compound & space group & case & method & remark & static dielectric constant & measured \\
\hline
PbTiO2S & P4mm & - & DFT (PBE) & doubtful & 102.5 & - \\
HfO2 & P42/nmc & - & DFT (PBE) & - & 136.7 & HfO2 (phase not stated): static permittivity 25 (bulk value) \\
GaAl2P3 & P3m1 & in the unit cell of GaAl2As3 & DFT (PBE) & doubtful & 12.8 & - \\
MgZnSn2O6 & R3 & - & DFT (PBEsol) & - & 12.7 & - \\
Na2O & Fm-3m & - & DFT-LDA & - & 6.7 & static permittivity 15 (at 450 MHz) \\
ScGaAl2N4 & Cm & +2.4% biaxial (010) strain at constant perpendicular cell length & DFT (PBE) & - & 11.5 & - \\
2H-WSe2 & - & (0001) plane strained biaxially by +1% & PBE+D3(BJ) & - & 13.3 & unstrained WSe2 (P63/mmc): static permittivity 16 (in the basal plane) \\
Na2HCl & R-3m & +3% biaxial strain in the (0001) plane, other dimensions held & DFT (PBEsol) & - & 11.3 & - \\
Na3CaBiSe4 & P-43m & - & DFT (PBEsol) & - & 11.3 & - \\
Zn3S2Se & P3m1 & +3.6% biaxial (0001) strain at constant perpendicular cell length & DFT (PBEsol) & doubtful & 10.7 & - \\
MgGaSe2I & P2/m & - & DFT (PBEsol) & doubtful & 19.2 & - \\
LaAlO3 & Imma & - & DFT (PBEsol) & - & 26.3 & LaAlO3 (phase not stated): static permittivity 25 (approximate) \\
ordered Sc0.5Al0.5N & R-3m & - & DFT-LDA & - & 30.7 & - \\
Zn5S2Se2Te & I-4m2 & +3% strain along [001], no Poisson relaxation & DFT (PBEsol) & doubtful & 10.9 & - \\
elpasolite Cs2KYF6 & - & - & DFT-LDA & - & 20.0 & - \\
ordered Hf0.25Zr0.75O2 & P-42m & (110) plane strained biaxially by -3% & DFT (PBEsol) & - & 35.6 & - \\
KCl & Fm-3m & on the lattice of RbCl & DFT (PBE) & - & 9.4 & unstrained KCl (NaCl type, Fm-3m): static permittivity 4.85 (infrared reflectivity oscillator fit) \\
orthorhombic tridymite (SiO2) & C2221 & - & r²SCAN+D3(BJ) & - & 3.9 & SiO2 (amorphous): static permittivity 3.9 (298 K) \\
marcasite-type OsP2 & Pnnm & - & DFT (PBE) & doubtful & 30.3 & - \\
Ba2HfZrO6 & P4/mmm & - & DFT (PBEsol) & - & 53.7 & - \\
ordered Mg0.5Zn0.5O & P4/mmm & (100) plane strained biaxially by -0.75% & DFT (PBE) & - & 16.9 & - \\
CsBa2AsBr2 & P-6m2 & (0001) plane strained biaxially by +1.5% & DFT (PBE) & doubtful & 13.5 & - \\
alpha-NaN3 & - & - & DFT (PBEsol) & - & 5.0 & NaN3 (R-3m): static permittivity 6.4 \\
CaTiO3 & R-3 & - & DFT (PBE) & - & 20.3 & CaTiO3 (perovskite, Pnma): static permittivity 165 (298 K) \\
Cd2ZnS3 & Imm2 & at 6 GPa & DFT (PBE) & - & 8.9 & - \\
MgS & P3m1 & +2% biaxial (0001) strain at constant perpendicular cell length & DFT (PBE) & - & 7.1 & unstrained MgS (rock salt, Fm-3m): static permittivity 11 \\
polar orthorhombic ZrO2 & - & (100) plane strained biaxially by +2% & DFT (PBEsol) & - & 28.8 & ZrO2 (phase not stated): static permittivity 25 (gate dielectric) \\
NaLiAl2O4 & C2/m & - & DFT (PBEsol) & - & 12.7 & - \\
BN & F-43m & at 3 GPa & DFT (PBE) & - & 6.9 & BN (zincblende, F-43m) at ambient pressure: static permittivity 7.1 \\
YInAlN3 & P3m1 & - & DFT (PBE) & - & 48.3 & - \\
NaCl & P63/mmc & started as wurtzite & DFT (PBE) & - & 4.6 & NaCl (Fm-3m): static permittivity 5.9 \\
orthorhombic CaCl2 & Pnnm & +2.4% biaxial strain in the (010) plane & DFT (PBE) & - & 7.3 & unstrained CaCl2 (deformed rutile, Pnnm): static permittivity 10.5 \\